Task: estimate the WC result for NiAs-type PtSn (space group P63/mmc) (+2% uniaxial strain along [11-20], other dimensions held) (remark: doubtful: it includes the strain energy of another functional's geometry).
Answer: energy relative to the unstrained structure 15.57 meV atom⁻¹

Task: estimate the PBE+D3(BJ) result for monoclinic ordered W0.5Mo0.5S2 (space group P21/m, monoclinic).
Answer: avg. NN distance at the S site (3 neighbors) 2.431 Å

Task: estimate the rVV10 result for tetragonal HfPtPbO4 (space group I4mm, tetragonal).
Answer: calculated minimum direct energy gap 0.738 eV

Q: What does rSCAN give for tetragonal MoTiCa2O6 (space group I4/m, tetragonal) (keeping the Sr2TiMoO6 lattice) (remark: doubtful)?
A: The magnetization M is 0.20 μ_B/atom.

Q: What does DFT (PBE) give for tetragonal Cu2YBaO5 (space group P4/mmm, tetragonal)?
A: The electronic density of states near the Fermi level (within about 0.2 eV) is 0.484 states/eV per atom.

Q: What does DFT (PBE) give for cubic Ni2CoPd (space group F-43m, cubic)?
A: The electronic density of states near the Fermi level (within about 0.2 eV) is 1.362 states/eV per atom, the average vF is 2.167 10⁵ m/s, the spin polarization ratio near the Fermi energy is -79.17 % and the max. atomic spin moment ms is 2.078 μB.

Task: estimate the DFT (LDA) result for trigonal Al3AgNi (space group P3m1, trigonal) ((0001) biaxial strain, ε = +3.6%).
Answer: electronic density of states near the Fermi level (within about 0.4 eV) 0.219 states/eV per atom, energy relative to the unstrained structure 31.41 meV atom⁻¹ and average in-plane stress (tensile positive) 8.790 GPa

Task: estimate the PET-OMat-S (machine-learned potential) result for CuPt-ordered In0.5Ga0.5Sb ((0001) biaxial strain, ε = -1.5%).
Answer: average volume per atom 32.6 Å3/atom

Task: estimate the DFT (PBE) result for tetragonal NbGaPb2O6 (space group P4/mmm, tetragonal).
Answer: directional harmonic mean hole mass ⟨1/mh*⟩⁻¹ 0.499 m0

Task: estimate the DFT (PBE) result for cubic magnesium oxide (space group Pm-3n, cubic) ((001) biaxial strain, ε = -1%).
Answer: calculated energy gap 2.87 eV
When unstrained MgO (Fm-3m) is measured, the band gap is 7.8 eV.

Task: estimate the DFT (PBE) result for trigonal Mn2MgTe3 (space group P-3m1, trigonal).
Answer: average volume per atom 24.9 Å3/atom

Q: What does DFT (PBEsol) give for trigonal RuTaCN (space group P3m1, trigonal)?
A: The average volume per atom is 10.3 Å3/atom.

Task: estimate the DFT (PBEsol) result for YScN2 (space group P4/mmm) (remark: doubtful).
Answer: lowest zone-center optical phonon frequency (negative if imaginary) -166.3 1/cm

Q: What does DFT (r2SCAN) give for trigonal NiPdCo (space group P3m1, trigonal) (remark: doubtful: it includes the strain energy of another functional's geometry)?
A: The heat of formation is 0.08 eV per atom.

Task: estimate the DFT (LDA) result for monoclinic NiCo2Fe3 (space group P2/m, monoclinic).
Answer: electronic density of states near the Fermi level (within about 0.4 eV) 0.980 states/eV per atom, spin polarization ratio near the Fermi energy -64.10 % and max. atomic spin moment ms 2.707 μB

Q: What does rev-vdW-DF2 give for orthorhombic ordered Sn0.4Si0.1Ge0.5 (space group Imm2, orthorhombic) (+3% [010] uniaxial strain)?
A: The electronic density of states near the Fermi level (within about 0.2 eV) is 0.123 states/eV per atom, the energy relative to the unstrained structure is 5.237 meV atom⁻¹ and the uniaxial stress (+ tensile, − compressive) is 1.966 GPa.

Q: What does DFT (PBEsol) give for cubic nickel (space group Im-3m, cubic)?
A: The calculated density is 9.307 g/cm3, the mean NN distance is 2.387 Å, the lattice constant a is 2.756 Å and the avg. NN distance at the Ni site (8 neighbors) is 2.387 Å.
As measured, Ni (bcc, Im-3m) has a = 2.82 Å (film, for GaAs(001), epitaxial on GaAs(001), grown at 170 K). As measured, Ni (α) has a density of 8.9 g/cm³ (293 K).

Task: estimate the CHGNet 0.3.0 (machine-learned potential) result for B2 RuAl (space group Pm-3m) (remark: without LO-TO splitting).
Answer: highest-frequency Γ mode without LO–TO splitting 164 1/cm

Q: What does HSE06@PBE give for orthorhombic AlGa5P3As3 (space group Pmm2, orthorhombic) (ε = +2% along [001], all other strain components zero)?
A: The calculated energy gap is 1.90 eV.

Task: estimate the DFT (PBE) result for tetragonal Ta5Ge3 (space group I4/mcm, tetragonal) ((001) biaxial strain, ε = +0.5%).
Answer: average volume per atom 16.9 Å3/atom

Q: What does WC give for tetragonal ordered Ba0.5Ca0.5TiO3 (space group I-42m, tetragonal) ((100) biaxial strain, ε = +3.6%)?
A: The calculated energy gap is 1.91 eV.

Task: estimate the DFT (r2SCAN) result for orthorhombic ordered PbS0.25Se0.75 (space group Pmmm, orthorhombic) (remark: doubtful).
Answer: electron effective mass m* 0.16 m0

Q: What does PBE0@PBE give for tetragonal HgK2F4 (space group I4/mmm, tetragonal)?
A: The calculated energy gap is 4.48 eV.

Task: estimate the PET-MAD-S 1.6 (machine-learned potential) result for orthorhombic ordered TlGaSe1.5Te0.25S0.25 (space group Amm2, orthorhombic).
Answer: heat of formation -0.67 eV per atom